When tetragonal CaMg3Ge4As8 (P-4) is calculated with r2SCAN+rVV10, the bulk modulus K is 56 GPa.

When CaRhIr (Cmcm) (spin-orbit: if heavy) is calculated with the Boltzmann equation for a metal (on r2SCAN's electron-phonon coupling, with PBEsol's spin-orbit correction), the ρph(300 K) is 35.65 uOhm cm, the electrical resistivity due to phonon scattering at room temperature in the direction of highest conductivity (r²SCAN plus any spin-orbit coupling correction) is 28.96 uOhm cm, the ratio of worst-direction to best-direction resistivity in r2SCAN, after any SOC correction is 1.48, the electron MFP at room temperature is 4.6 nm, the electron Drude lifetime τD at room temperature from r2SCAN, with spin–orbit correction if any is 9.4 fs and the r2SCAN resistivity of a square wire of width 8 nm at room temperature, including any spin-orbit correction is 41.6 uOhm cm.

When Os2TiAl (P4/mmm) is calculated with Meep, on r2SCAN, the wire grid polariser extinction ratio (ER) at 365 nm is 48.7 dB and the TM transmittance of the wire grid at 365 nm is 59 %.

When CsSnSb (P3m1) is calculated with DFT (r2SCAN), the calculated direct band gap is 0.44 eV.

We ran DFT (r2SCAN) on beta-B2O3 (Cmc21) (temperature: 300) and found that its lattice thermal conductivity along the most conductive direction at room temperature (BTE, r2SCAN) is 117.59 W/m·K, its κL (avg., isotopically pure, 300 K, r2SCAN-BTE) is 112.51 W/m·K, its r2SCAN BTE 4ph share of heat-carrying phonon scattering at room temperature is 2.2 %, its κ-weighted median phonon MFP (r2SCAN, BTE, 300 K) is 163.7 nm, its aa component of the lattice thermal conductivity tensor at room temperature (BTE with r2SCAN force constants) is 117.59 W/m·K and its lattice thermal conductivity along the b axis at room temperature (BTE, r2SCAN) is 98.38 W/m·K. As measured, B2O3 (amorphous) has a thermal conductivity of 0.52 W/(m K) (298 K, hot-wire).

When orthorhombic CuTa4Te4 (Pbam) is calculated with rev-vdW-DF2, the E_f is -0.20 eV atom⁻¹.

When cubic ZrRuPo (F-43m) is calculated with DFT (r2SCAN), the density ρ is 10.06 g cm⁻³, the energy above the convex hull of competing phases is 103 meV/atom and the cohesive energy (E_coh) is 5.24 eV atom⁻¹.

When triclinic SbNOF8 (P1) (no spin) is calculated with r2SCAN+rVV10, the density ρ is 3.39 g cm⁻³ and the cohesive energy (E_coh) is 3.23 eV atom⁻¹.

We ran DFT (r2SCAN) on hexagonal Zr3Nb2Sb3 (P63/mcm) and found that its net magnetization is 0.00 μB per atom.

When Sr5Ti8Sn3O24 (Pmm2) is calculated with DFT (r2SCAN), the mean atomic volume is 13.0 Å^3/atom.

When hexagonal Zn2ScAlO5 (P63/mmc) is calculated with DFT (r2SCAN), the bulk modulus K is 181 GPa.

We ran r2SCAN+rVV10 on a (31-2) slab of monoclinic GeSiB5 (C2/m) and found that its γ_surf is 2.30 J/m^2.

When Na4MgHgF8 (F-43m) (gap: G0W0) is calculated with G₀W₀@r2SCAN, the calculated minimum direct G0W0 band gap without excitonic effects is 7.54 eV.

When orthorhombic CaGeO3 (Imma) is calculated with DFT (r2SCAN), the mean atomic volume is 10.4 Å^3/atom. Experimentally, CaGeO3 (Pnma) has a volume of 10.32 Å³/atom (diffraction).

When rhombohedral KNaScInO4 (R3m) (wavelength: 248, thickness: 2000, diameter: 50, bias: 3, gap: HSE06, bands: semilocal) is calculated with AMSET (on r2SCAN's bands), the μe in the photodiode is 64.3 cm2/V·s and the hole mobility in the photodiode is 9.3 cm2/V·s.

We ran DFT (r2SCAN) on hexagonal BaPt5 (P6/mmm) and found that its calculated band gap Eg is 0.00 eV.

When NaSiAsTe (Pca21) is calculated with at 0 K, r2SCAN, the max. clamped EO coefficient rij is 3.20 pm/V, the clamped n³r along the optimal direction is 63.8 pm/V and the maximum clamped n³r/ε (ε along the applied field) is 6.85 pm/V.

We ran DFT-PBEsol on tetragonal TiBe2Si2 (I4/mmm) and found that its E_f is -0.08 eV atom⁻¹.

When Li2HgSiSe4 (Pmn21) is calculated with r2SCAN+rVV10, the net magnetization is 0.00 μB per atom.

We ran DFT (r2SCAN) on rhombohedral Ca2Mg3In (R-3m) and found that its net magnetization is 0.00 μB per atom.

When LiInSe2 (Fd-3m) is calculated with r2SCAN+rVV10, the bulk modulus K is 49 GPa.

When orthorhombic Be6BC2 (Immm) is calculated with DFT (r2SCAN), the net magnetization is 0.00 μB per atom.

We ran DFT (r2SCAN) on Ca2YP2 (P-3m1) and found that its mean atomic volume is 29.8 Å^3/atom.

We ran DFT (r2SCAN) on tetragonal Rb2CdZn2Sn2Sb6 (I-42m) and found that its mean atomic volume is 31.2 Å^3/atom.

When monoclinic GaSi2PO2N4 (P21) is calculated with DFT (r2SCAN), the net magnetization is 0.00 μB per atom.

When rhombohedral Sr2NiRh3O8 (R-3m) is calculated with DFT (r2SCAN), the mean atomic volume is 13.3 Å^3/atom.

When tetragonal Ca4AcIr (I4/m) is calculated with DFT (r2SCAN), the avg. imaginary dielectric constant from band-to-band transitions (800–2500 nm) is 31.1, the ⟨σ_abs⟩/V over the 700–1350 nm band for a small sphere in H₂O is 6.0 μm² per μm³ and the ⟨σ_abs⟩/V over the 400–700 nm band for a small sphere in H₂O is 39.6 μm² per μm³.

We ran hybrid DFT (HSE06) on monoclinic Sr5Ti2N6 (C2/c) and found that its phonon thermal conductivity along a at room temperature from the BTE with HSE06 force constants is 1.95 W/m·K, its bb component of the lattice thermal conductivity tensor at room temperature (BTE with HSE06 force constants) is 1.78 W/m·K, its lattice part of the thermal conductivity parallel to c at room temperature (Boltzmann transport theory, HSE06 hybrid DFT) is 1.48 W/m·K, its Λ at κ_cum/κL = 0.5 (HSE06 phonon BTE, 300 K) is 9.4 nm, its isotropic average of κl at room temperature in the absence of isotopic disorder (HSE06 Boltzmann transport calculation) is 1.74 W/m·K and its τ_4ph⁻¹/τ_tot⁻¹ for heat-carrying phonons at room temperature (HSE06, Boltzmann equation) is 9.4 %.

We ran linear response in r2SCAN on tetragonal Cd4InO5 (I4/m) (spin-orbit: if heavy) and found that its r2SCAN electron-phonon coupling constant λ including any spin-orbit correction is 0.27.

When monoclinic InS (C2/m) (carriers: holes) is calculated with HSE06 with spin-orbit coupling where it matters, at 300 K, the valence-band DOS effective mass md* from HSE06 is 1.91 m_e.

When trigonal CaNb2O6 (P-3) (gap: HSE06, wavelength: 589, thickness: 500) is calculated with r2SCAN with independent particles and HSE06's gap, the polarization anisotropy of the absorption onset is 0.02 eV, the optical absorption coefficient α at 589 nm is 0.00 per μm, the theoretical maximum solar cell efficiency for a film 500 nm thick is 0.0 %, the ε∞ (IPA) is 4.19 and the reciprocal dispersive power is 31.2.

We ran hybrid DFT (HSE06) on Ca2RuC6 (R-3m) and found that its E_f is 0.28 eV atom⁻¹.